Computed values

1T-tin(IV) selenide was studied in r²SCAN+rVV10, where its calculated widest DOS gap near the Fermi level E_F equals 0.998 eV and its calculated HOMO-LUMO gap equals 0.998 eV. When it is measured, the band gap is 1.02 eV.

Within GGA-PBEsol, the Co_Ag defect in NaAgO (space group Cmme, no. 67) (1 of 8 replaced) (remark: doubtful) is found to have a calculated widest DOS gap near the Fermi level E_F of 0.413 eV.

Within r2SCAN meta-GGA, the Bi_Zn defect in KLiZnO2 (space group C2/m, no. 12) (1 of 6 replaced) is found to have a calculated widest DOS gap near the Fermi level E_F of 1.495 eV and a calculated HOMO-LUMO gap of 0.954 eV.

Mg2HgZnS4 (space group I-42m, no. 121) was studied in HSEsol, where its calculated widest DOS gap near the Fermi level E_F equals 2.732 eV and its calculated HOMO-LUMO gap equals 2.732 eV.

Within HSE06 hybrid DFT, Si substituting for C in a sheet of CoC4N2H4Cl2 (1 in 8) (remark: doubtful: the run may have ended in a false, metastable or unconverged electronic or spin state) is found to have a calculated widest DOS gap near the Fermi level E_F of 2.571 eV, a calculated HOMO-LUMO gap of 2.571 eV, a total magnetization of the cell of 4 μB and a largest atomic spin magnetic moment of 2.688 μB.

The neutral P_As defect in InAl3P3As (space group C2, no. 5) (48-atom supercell) was studied in vdW-DF-cx, where its calculated widest DOS gap near the Fermi level E_F equals 1.013 eV and its calculated HOMO-LUMO gap equals 1.013 eV.

Within r²SCANh, ScInAlN3 (space group P3m1, no. 156) is found to have a calculated widest DOS gap near the Fermi level E_F of 1.965 eV and a calculated HOMO-LUMO gap of 1.965 eV.

Within HSE06 hybrid DFT, the neutral V_In defect in InGeBr3 (space group P-1, no. 2) (30-atom supercell) is found to have a calculated widest DOS gap near the Fermi level E_F of 2.114 eV and a calculated HOMO-LUMO gap of 0.000 eV.

Within HSE06 hybrid DFT, a neutral O interstitial in NaHCN2 (space group Pbcm) (40-atom cell) is found to have a calculated widest DOS gap near the Fermi level E_F of 4.635 eV and a calculated HOMO-LUMO gap of 4.635 eV.

Within GW (G0W0@r²SCAN), zirconium germanate (ZrGeO4) (space group I41/a, no. 88) is found to have a calculated widest DOS gap near the Fermi level E_F of 6.016 eV and a calculated HOMO-LUMO gap of 6.016 eV.

The neutral V_F defect (3-fold site) in alpha-PbCl2-type manganese difluoride (24-atom supercell) was studied in RS-DDH (remark: not the ground state), where its calculated widest DOS gap near the Fermi level E_F equals 3.146 eV, its calculated HOMO-LUMO gap equals 2.026 eV, its total magnetization of the cell equals 39 μB and its largest atomic spin magnetic moment equals 4.517 μB. Experimentally, undoped MnF2 (rutile, P42/mnm) has a band gap of 9.0 eV.

Within HSE06 hybrid DFT, Bi substituting for Al in AgAlTe2 (space group I-42d) (1 in 8) is found to have a calculated widest DOS gap near the Fermi level E_F of 1.736 eV and a calculated HOMO-LUMO gap of 1.736 eV. In experiments on undoped AgAlTe2 (chalcopyrite, I-42d), the band gap is 2.35 eV.

Si substituting for Sn in stannite Cu2CdSnSe4 (space group I-42m) (12.5% Si) was studied in HSE06 hybrid DFT (remark: doubtful: the k-mesh, or the interpolation on it, may be too coarse), where its calculated widest DOS gap near the Fermi level E_F equals 0.770 eV and its calculated HOMO-LUMO gap equals 0.770 eV. Experimentally, undoped Cu2CdSnSe4 (tetragonal, I-42m) has a band gap of 0.96 eV.

Within SCAN+rVV10, the Sc_Sn defect in 4H-tin(IV) sulfide (1 of 8 replaced) is found to have a calculated widest DOS gap near the Fermi level E_F of 1.043 eV and a calculated HOMO-LUMO gap of 0.000 eV. As measured, undoped SnS2 (4-layer polytype, P63mc) has a band gap of 2.22 eV (optical absorption).

S substituting for Se (site 4 of 6) in Cu3GaAl2Se6 (space group C2) (1 in 12) was studied in PBE0, where its calculated widest DOS gap near the Fermi level E_F equals 2.663 eV and its calculated HOMO-LUMO gap equals 2.663 eV.

Within HSE12, YCoF5 (space group C2/c, no. 15) is found to have a calculated widest DOS gap near the Fermi level E_F of 6.235 eV, a calculated HOMO-LUMO gap of 6.235 eV and a largest atomic spin magnetic moment of 2.803 μB.